Calculated properties

We ran MACE-MPA-0 (machine-learned potential) on Cu2InScO4 (space group P-3m1) and found that its Hill-averaged shear modulus G_H is 36.16 GPa, its aggregate Young's modulus Y (VRH) is 98.80 GPa, its stiffness matrix element C11 is 175.5 GPa, its stiffness matrix element C12 is 71.13 GPa, its stiffness matrix element C13 is 86.02 GPa and its stiffness matrix element C33 is 316.2 GPa.
We ran PBE on wurtzite GaN (space group P6₃mc, no. 186) and found that its Hill-averaged shear modulus G_H is 98.41 GPa, its aggregate Young's modulus Y (VRH) is 250.5 GPa, its stiffness matrix element C11 is 327.3 GPa, its stiffness matrix element C12 is 128.7 GPa, its stiffness matrix element C13 is 96.31 GPa and its stiffness matrix element C33 is 354.1 GPa. Experimentally, GaN (P63mc) has a shear modulus of 118 GPa, a Young's modulus of 323 GPa (single crystal, 298 K), a C11 of 390 GPa (wurtzite), a C12 of 145 GPa (wurtzite), a C13 of 106 GPa (single crystal, 300 K) and a C33 of 398 GPa (wurtzite, single crystal, bulk).
We ran SevenNet-0 (machine-learned potential) on SnGe₂Si₃N₈ (space group Pm, no. 6) and found that its Hill-averaged shear modulus G_H is 68.97 GPa, its aggregate Young's modulus Y (VRH) is 183.1 GPa, its VRH Poisson's ratio is 0.328, its calculated Vickers hardness (empirical relation) is 10.41 GPa, its polycrystalline P-wave velocity is 7.786 km s⁻¹ and its transverse acoustic velocity v_T in polycrystalline form is 3.941 km s⁻¹.
We ran PET-OMat-S+D3(BJ) (machine-learned potential) on Mg₂PBr (space group R3m, no. 160) and found that its Hill-averaged shear modulus G_H is 10.74 GPa, its aggregate Young's modulus Y (VRH) is 28.99 GPa, its stiffness matrix element C11 is 68.10 GPa, its stiffness matrix element C12 is 43.19 GPa, its stiffness matrix element C13 is 13.29 GPa and its stiffness matrix element C33 is 39.57 GPa.
We ran PET-MAD-S 1.6 (machine-learned potential) on Ca3AsCl3 (space group Pm-3m) and found that its Hill-averaged shear modulus G_H is 27.79 GPa, its aggregate Young's modulus Y (VRH) is 67.46 GPa, its stiffness matrix element C11 is 92.88 GPa, its stiffness matrix element C12 is 12.48 GPa, its stiffness matrix element C44 is 21.62 GPa and its VRH Poisson's ratio is 0.214.
When Sn₂ZrBa₃O₉ (space group Cmmm, no. 65) is calculated with SevenNet-0 (machine-learned potential), the Hill-averaged shear modulus G_H is 83.56 GPa, the aggregate Young's modulus Y (VRH) is 209.7 GPa, the VRH Poisson's ratio is 0.255, the polycrystalline P-wave velocity is 6.223 km s⁻¹, the transverse acoustic velocity v_T in polycrystalline form is 3.570 km s⁻¹ and the elastic Debye temperature θ_D is 479.4 K.
When CdI2-type MgCl₂ is calculated with PBE+rVV10L, the Hill-averaged shear modulus G_H is 10.43 GPa, the aggregate Young's modulus Y (VRH) is 26.00 GPa, the stiffness matrix element C11 is 68.31 GPa, the stiffness matrix element C12 is 17.76 GPa and the stiffness matrix element C13 is 4.21 GPa.
When SnSiC2 (space group R3m) is calculated with LDA, the Hill-averaged shear modulus G_H is 122.4 GPa, the aggregate Young's modulus Y (VRH) is 296.4 GPa, the stiffness matrix element C11 is 350.8 GPa, the stiffness matrix element C12 is 87.87 GPa and the stiffness matrix element C13 is 64.33 GPa.
When AlRbO₂ (space group Fd3̄m, no. 227) (on the lattice of CsAlO2) is calculated with LDA, the Hill-averaged shear modulus G_H is 40.21 GPa, the aggregate Young's modulus Y (VRH) is 105.1 GPa, the stiffness matrix element C11 is 110.8 GPa, the stiffness matrix element C12 is 80.79 GPa and the stiffness matrix element C44 is 75.80 GPa.
We ran PET-OMAD-S (machine-learned potential) on Pb6SeTe5 (space group C2/m) and found that its Hill-averaged shear modulus G_H is 20.03 GPa, its aggregate Young's modulus Y (VRH) is 52.19 GPa, its VRH Poisson's ratio is 0.303, its polycrystalline P-wave velocity is 2.915 km s⁻¹, its transverse acoustic velocity v_T in polycrystalline form is 1.551 km s⁻¹ and its elastic Debye temperature θ_D is 161.6 K.
When Hg₆S₃Se₂Te (space group Cm, no. 8) is calculated with Stillinger-Weber (force field), the Hill-averaged shear modulus G_H is 19.72 GPa and the aggregate Young's modulus Y (VRH) is 53.03 GPa.
We ran PBEsol on GaAlPBi (space group Pmm2, no. 25) (on the lattice of GaAlPSb) and found that its Hill-averaged shear modulus G_H is 28.63 GPa, its aggregate Young's modulus Y (VRH) is 75.69 GPa, its VRH Poisson's ratio is 0.322, its polycrystalline P-wave velocity is 4.356 km s⁻¹, its transverse acoustic velocity v_T in polycrystalline form is 2.233 km s⁻¹ and its elastic Debye temperature θ_D is 256.9 K.
We ran PET-MAD-S 1.6 (machine-learned potential) on In₅PAsSb₃ (space group R3m, no. 160) and found that its Hill-averaged shear modulus G_H is 21.84 GPa, its aggregate Young's modulus Y (VRH) is 56.93 GPa, its stiffness matrix element C11 is 80.34 GPa, its stiffness matrix element C12 is 32.28 GPa, its stiffness matrix element C13 is 29.62 GPa and its stiffness matrix element C33 is 90.17 GPa.
We ran SevenNet-0 (machine-learned potential) on TiNbC2 (space group P4/mmm) and found that its Hill-averaged shear modulus G_H is 134.4 GPa, its aggregate Young's modulus Y (VRH) is 347.4 GPa, its stiffness matrix element C11 is 455.2 GPa, its stiffness matrix element C12 is 251.9 GPa, its stiffness matrix element C13 is 133.9 GPa and its stiffness matrix element C33 is 567.4 GPa.
When MnLi₆Cl₈ (space group Fm3̄m, no. 225) is calculated with r2SCAN, the Hill-averaged shear modulus G_H is 20.36 GPa, the aggregate Young's modulus Y (VRH) is 50.17 GPa, the stiffness matrix element C11 is 54.42 GPa, the stiffness matrix element C12 is 19.61 GPa, the stiffness matrix element C44 is 22.60 GPa and the maximum local spin moment is 4.416 μ_B.
We ran PET-OMat-S (machine-learned potential) on L12 Fe₃Pt (space group Pm3̄m, no. 221) and found that its Hill-averaged shear modulus G_H is 38.77 GPa, its aggregate Young's modulus Y (VRH) is 106.0 GPa, its stiffness matrix element C11 is 154.7 GPa, its stiffness matrix element C12 is 122.5 GPa, its stiffness matrix element C44 is 68.85 GPa and its VRH Poisson's ratio is 0.367.
When CsGeCl₃ (space group R3m, no. 160) is calculated with PBEsol, the Hill-averaged shear modulus G_H is 10.39 GPa, the aggregate Young's modulus Y (VRH) is 24.80 GPa, the stiffness matrix element C11 is 27.25 GPa, the stiffness matrix element C12 is 5.67 GPa and the stiffness matrix element C13 is 8.44 GPa.
When diamond (C) is calculated with PET-OMat-S (machine-learned potential), the Hill-averaged shear modulus G_H is 493.2 GPa, the aggregate Young's modulus Y (VRH) is 1066 GPa, the stiffness matrix element C11 is 1000 GPa, the stiffness matrix element C12 is 136.3 GPa, the stiffness matrix element C44 is 538.8 GPa and the VRH Poisson's ratio is 0.081. In experiments on it, the shear modulus is 535 GPa (diamond, Voigt-Reuss-Hill average), the Young's modulus is 1140 GPa (diamond, indenter), the C11 is 1079 GPa (diamond, single crystal, 298 K, adiabatic), the C12 is 124 GPa (diamond, single crystal, 298 K, adiabatic), the C44 is 577.4 GPa (cubic, 298 K) and the Poisson's ratio is 0.07 (diamond, CVD).
When SnSiO₄ (space group C222₁, no. 20) is calculated with r2SCAN, the Hill-averaged shear modulus G_H is 16.74 GPa, the aggregate Young's modulus Y (VRH) is 34.00 GPa, the VRH Poisson's ratio is 0.016, the polycrystalline P-wave velocity is 3.065 km s⁻¹, the transverse acoustic velocity v_T in polycrystalline form is 2.150 km s⁻¹ and the elastic Debye temperature θ_D is 275.1 K.
When BaSrHfSnO6 (space group P42/mmc) is calculated with PBEsol, the Hill-averaged shear modulus G_H is 98.80 GPa, the aggregate Young's modulus Y (VRH) is 246.7 GPa, the stiffness matrix element C11 is 293.3 GPa, the stiffness matrix element C12 is 116.8 GPa and the stiffness matrix element C13 is 83.21 GPa.
When Cd₂SeTe (space group P3m1, no. 156) is calculated with PBEsol, the Hill-averaged shear modulus G_H is 14.05 GPa, the aggregate Young's modulus Y (VRH) is 38.25 GPa, the stiffness matrix element C11 is 65.88 GPa, the stiffness matrix element C12 is 38.24 GPa and the stiffness matrix element C13 is 32.36 GPa.
We ran PET-OMAD-S (machine-learned potential) on Ge-III and found that its Hill-averaged shear modulus G_H is 35.06 GPa, its aggregate Young's modulus Y (VRH) is 86.68 GPa, its relative energy ΔE vs. the lonsdaleite-type polymorph is 108.3 meV atom⁻¹, its VRH Poisson's ratio is 0.236, its calculated Vickers hardness (empirical relation) is 5.294 GPa and its polycrystalline P-wave velocity is 4.127 km s⁻¹. Experimentally, Ge (Fd-3m) has a shear modulus of 55.3 GPa, a Young's modulus of 128 GPa, a Poisson's ratio of 0.207 (isotropic average of measured elastic constants), a microindentation hardness of 7.8 GPa and a longitudinal speed of sound of 5400 m/s (low frequency).
When α-CsCl (space group Pm-3m) is calculated with r2SCAN+D3(BJ), the Hill-averaged shear modulus G_H is 12.52 GPa, the aggregate Young's modulus Y (VRH) is 31.13 GPa, the stiffness matrix element C11 is 39.41 GPa, the stiffness matrix element C12 is 10.54 GPa and the stiffness matrix element C44 is 11.39 GPa. When it is measured, the shear modulus is 10 GPa (cubic, polycrystal, 293 K), the Young's modulus is 25 GPa, the C11 is 36.44 GPa (single crystal, 298 K), the C12 is 9.2 GPa (CsCl structure, single crystal, 298 K, adiabatic, ultrasonic) and the C44 is 8.04 GPa (CsCl type, single crystal, 298 K).
We ran SevenNet-l3i5 (machine-learned potential) on VWO5 (space group Cc) and found that its Hill-averaged shear modulus G_H is 60.30 GPa, its aggregate Young's modulus Y (VRH) is 148.8 GPa, its VRH Poisson's ratio is 0.234, its polycrystalline P-wave velocity is 5.223 km s⁻¹, its transverse acoustic velocity v_T in polycrystalline form is 3.080 km s⁻¹ and its elastic Debye temperature θ_D is 447.0 K.